Computed values

r²SCAN predicts that ordered Sn0.5Si0.5C (P63mc, No. 186) (remark: without LO-TO splitting) has a maximum zone-center phonon frequency (no LO-TO splitting) of 895 cm-1.
PBE predicts that AlTi2C MAX phase (remark: without LO-TO splitting) has a maximum zone-center phonon frequency (no LO-TO splitting) of 641 cm-1.
PET-OMat-S (machine-learned potential) predicts that a two-dimensional (2D) nanosheet of SnTiSe4 (+0.75% biaxial strain in its plane) (remark: without LO-TO splitting) has a maximum zone-center phonon frequency (no LO-TO splitting) of 264 cm-1.
PBEsol gives RuNi (P4/mmm, No. 123) (remark: without LO-TO splitting) a maximum zone-center phonon frequency (no LO-TO splitting) of 243 cm-1.
PBE predicts that In2GaAlO6 (P-6m2) (at 3 GPa) (remark: without LO-TO splitting) has a maximum zone-center phonon frequency (no LO-TO splitting) of 713 cm-1.
r²SCAN gives a two-dimensional (2D) nanosheet of SnS2 (remark: without LO-TO splitting) a maximum zone-center phonon frequency (no LO-TO splitting) of 360 cm-1.
PET-OMat-S (machine-learned potential) predicts that a two-dimensional (2D) nanosheet of ordered PbS0.5Se0.5 (-1% uniaxial strain in its plane, at right angles to a shortest lattice vector) (remark: without LO-TO splitting) has a maximum zone-center phonon frequency (no LO-TO splitting) of 236 cm-1.
PBEsol gives SnSi4Ge5 (I-4) (remark: without LO-TO splitting) a maximum zone-center phonon frequency (no LO-TO splitting) of 400 cm-1.
SevenNet-l3i5 (machine-learned potential) gives C14 Cr2Ta (at 20 GPa) (remark: without LO-TO splitting) a maximum zone-center phonon frequency (no LO-TO splitting) of 391 cm-1.
PET-OMat-S (machine-learned potential) predicts that PtP2 (C2/c, No. 15) (remark: without LO-TO splitting) has a maximum zone-center phonon frequency (no LO-TO splitting) of 470 cm-1.
PBE gives GeHf2O6 (C222, No. 21) (remark: without LO-TO splitting) a maximum zone-center phonon frequency (no LO-TO splitting) of 958 cm-1.
PBEsol gives Cu6Hg3As4S12 (R3) (+3% uniaxial strain along [0001]) (remark: without LO-TO splitting) a maximum zone-center phonon frequency (no LO-TO splitting) of 365 cm-1.
SevenNet-0+D3(BJ) (machine-learned potential) gives ordered ZnS0.8Se0.2 (Imm2, No. 44) (remark: without LO-TO splitting) a maximum zone-center phonon frequency (no LO-TO splitting) of 297 cm-1.
PBE predicts that ordered YSc0.5In0.5N2 (I-4m2, No. 119) (+1.5% biaxial strain in the (001) plane) (remark: without LO-TO splitting) has a maximum zone-center phonon frequency (no LO-TO splitting) of 485 cm-1.
rVV10 predicts that BaI2 (R-3m, No. 166) (remark: without LO-TO splitting) has a maximum zone-center phonon frequency (no LO-TO splitting) of 110 cm-1.
PBEsol gives Al2GaSb3 (P3m1, No. 156) (at 2 GPa) (remark: without LO-TO splitting) a maximum zone-center phonon frequency (no LO-TO splitting) of 335 cm-1.
SevenNet-0 (machine-learned potential) predicts that PbCaSn2O6 (P4/mmm) (remark: without LO-TO splitting) has a maximum zone-center phonon frequency (no LO-TO splitting) of 744 cm-1.
PBEsol predicts that cubic TiSrO3 (Pm-3m, No. 221) (on the lattice of BaTiO3) (remark: without LO-TO splitting) has a maximum zone-center phonon frequency (no LO-TO splitting) of 472 cm-1. When unstrained TiSrO3 (cubic perovskite, Pm-3m) is measured, the highest zone-centre phonon is 546 cm⁻¹ (earlier experimental reports).
MACE-MPA-0+D3(BJ) (machine-learned potential) predicts that Nb2LuLaO8 (C2, No. 5) (remark: without LO-TO splitting) has a maximum zone-center phonon frequency (no LO-TO splitting) of 789 cm-1.
Stillinger-Weber (force field) predicts that Hg2SSe (P-4m2) (+0.5% uniaxial strain along [001]) (remark: without LO-TO splitting) has a maximum zone-center phonon frequency (no LO-TO splitting) of 338 cm-1.
SevenNet-0 (machine-learned potential) predicts that RuMgP2 (R3m, No. 160) (remark: doubtful: it relaxed to a cell whose proportions differ from the given one's by over 8%; without LO-TO splitting) has a maximum zone-center phonon frequency (no LO-TO splitting) of 428 cm-1.
PET-MAD-S 1.6 (machine-learned potential) gives Hg4Mg2S3Te3 (P3m1, No. 156) (remark: without LO-TO splitting) a maximum zone-center phonon frequency (no LO-TO splitting) of 347 cm-1.
r²SCAN gives ordered Cd0.5Hg0.5S0.5Te0.5 (P3m1, No. 156) (+0.8% biaxial strain in the (0001) plane) (remark: without LO-TO splitting) a maximum zone-center phonon frequency (no LO-TO splitting) of 253 cm-1.
PET-OMat-S (machine-learned potential) gives ordered IrGe0.25Si0.75 (R3, No. 146) (remark: without LO-TO splitting) a maximum zone-center phonon frequency (no LO-TO splitting) of 328 cm-1.
MACE-MPA-0 (machine-learned potential) predicts that NbLaPb2O6 (P4/mmm, No. 123) (remark: without LO-TO splitting) has a maximum zone-center phonon frequency (no LO-TO splitting) of 745 cm-1.
rigid-ion Morse (force field) gives GeSnO4 (P21/c) (-0.8% biaxial strain in the (001) plane) (remark: without LO-TO splitting) a maximum zone-center phonon frequency (no LO-TO splitting) of 932 cm-1.
PBE+D3(BJ) gives FeOCl-type ZrNCl (remark: without LO-TO splitting) a maximum zone-center phonon frequency (no LO-TO splitting) of 646 cm-1. In experiments on ZrNCl (R-3m), the highest zone-centre phonon is 601 cm⁻¹ (Raman scattering).
PBEsol predicts that ordered In0.5Ga0.5N (P3m1, No. 156) (at 9 GPa) (remark: without LO-TO splitting) has a maximum zone-center phonon frequency (no LO-TO splitting) of 694 cm-1.
PET-OMat-S (machine-learned potential) predicts that CoNdB2 (Pmn21, No. 31) (remark: without LO-TO splitting) has a maximum zone-center phonon frequency (no LO-TO splitting) of 1030 cm-1.
PBE gives AuNaTe (P63/mmc, No. 194) (remark: without LO-TO splitting) a maximum zone-center phonon frequency (no LO-TO splitting) of 127 cm-1.
r²SCAN predicts that γ′-GaNi3 (remark: without LO-TO splitting) has a maximum zone-center phonon frequency (no LO-TO splitting) of 288 cm-1.
GFN1-xTB (tight binding) gives CSi2N4 (P21/m, No. 11) (remark: without LO-TO splitting) a maximum zone-center phonon frequency (no LO-TO splitting) of 1099 cm-1.